First-principles data

- hexagonal close-packed aluminium: DFT-PBEsol density of states within about 0.2 eV of the Fermi level 0.411 states/eV per atom, mean Fermi velocity 15.07 10⁵ m/s, Drude plasma energy (mean over directions) 12.77 eV, Drude plasma energy (in the basal plane) 12.53 eV, Drude plasma energy (along c) 13.23 eV, resistivity times mean free path, ρλ (mean over directions) 4.761 10⁻¹⁶ Ω m² [experiment: Al (Fm-3m): plasma energy = 14.98 eV, plasma energy = 14.76 eV (Drude fit to measurements, epsilon infinity taken as 1), plasma energy = 14.9 eV, product of resistivity and mean free path = 7.6 10⁻¹⁶ Ω m² (single crystal, by Fuchs' model, residual resistivity against thickness)]
- TiRuAl (space group Cmcm): vdW-DF2 density of states within about 0.2 eV of the Fermi level 0.653 states/eV per atom
- Cd2PtAg (space group P4/mmm, #123), at the lattice parameters of Mg2PtAg: DFT-PBEsol density of states within about 0.2 eV of the Fermi level 0.304 states/eV per atom, mean Fermi velocity 10.21 10⁵ m/s, Drude plasma energy (mean over directions) 7.561 eV, Drude plasma energy (in the basal plane) 8.106 eV, Drude plasma energy (along c) 6.332 eV, resistivity times mean free path, ρλ (mean over directions) 9.702 10⁻¹⁶ Ω m²
- Au2CuAl (space group P4/mmm): AM05 density of states within about 0.2 eV of the Fermi level 0.267 states/eV per atom, mean Fermi velocity 10.93 10⁵ m/s
- L21 Fe2MnGa (space group Fm-3m, #225): r2SCAN+rVV10 (remark: not the ground state) density of states within about 0.2 eV of the Fermi level 0.854 states/eV per atom, mean Fermi velocity 2.825 10⁵ m/s, spin polarisation near the Fermi level -43.82 %, largest spin moment on one atom 2.754 μB
- GaAlAsN (space group P3m1): DFT-PBEsol density of states within about 0.2 eV of the Fermi level 0.151 states/eV per atom, mean Fermi velocity 3.962 10⁵ m/s, shear modulus (Hill average) 35.55 GPa, Young's modulus (Hill average) 94.94 GPa, elastic constant C11 127.4 GPa, elastic constant C12 82.62 GPa
- Y3PtGa3Si2 (space group P-62m, #189): DFT-HSE06 density of states within about 0.2 eV of the Fermi level 0.357 states/eV per atom
- Ni2CuAl (space group I4/mmm, #139), under biaxial strain of -1% in the (001) plane: DFT-HSE06 density of states within about 0.2 eV of the Fermi level 0.214 states/eV per atom, mean Fermi velocity 10.16 10⁵ m/s, energy relative to the unstrained cell 1.003 meV/atom, mean in-plane stress, positive in tension -1.508 GPa
- Ta2WNbP4 (space group P-6m2, #187): WC density of states within about 0.2 eV of the Fermi level 0.317 states/eV per atom
- MgCdRh2N2 (space group P4/mmm, #123): DFT-HSE06 density of states within about 0.2 eV of the Fermi level 0.361 states/eV per atom, shear modulus (Hill average) 54.01 GPa, Young's modulus (Hill average) 143.9 GPa, elastic constant C11 156.3 GPa, elastic constant C12 67.48 GPa, elastic constant C13 111.0 GPa
- Ta2NbIr (space group P42/mmc, #131): optB88-vdW density of states within about 0.2 eV of the Fermi level 0.532 states/eV per atom
- LaCo2Si2 (space group I4/mmm, #139), at the lattice parameters of LaOs2Si2: DFT-PBEsol density of states within about 0.2 eV of the Fermi level 0.760 states/eV per atom, spin polarisation near the Fermi level 21.91 %, largest spin moment on one atom 0.589 μB, Drude plasma energy (mean over directions) 4.062 eV, Drude plasma energy (in the basal plane) 3.771 eV, Drude plasma energy (along c) 4.591 eV